According to PET-OMat-S (machine-learned potential), orthorhombic MnRu₅Co₆ (Cmmm) has an E_f of 0.1 eV/atom.
According to PBEsol, cubic tantalum (Fd3̄m) has a ν (Hill average) of 0.357, a longitudinal sound speed in the polycrystalline material of 4.248 km s⁻¹, an aggregate shear-wave velocity V_S of 2.002 km s⁻¹ and a θ_D^el of 254.7 K. As measured, Ta (Im-3m) has a longitudinal speed of sound of 4.14 km/s, a transverse speed of sound of 2 km/s (293 K) and a Debye temperature of 240 K (compiled low-temperature limit). As measured, Ta (bcc, Im-3m) has a Poisson's ratio of 0.342.